Computed values

Calculations on Co6 Ta1 V1 (P-6m2) with PBEsol yield a cell volume per atom of 11.1 Å³/atom. With MACE-MPA-0 (machine-learned potential), we obtain for hafnium germanate (HfGeO4) (P-4m2) a cell volume per atom of 10.8 Å³/atom. When HfGeO4 (I41/a) is measured, the volume is 10.34 Å³/atom (diffraction).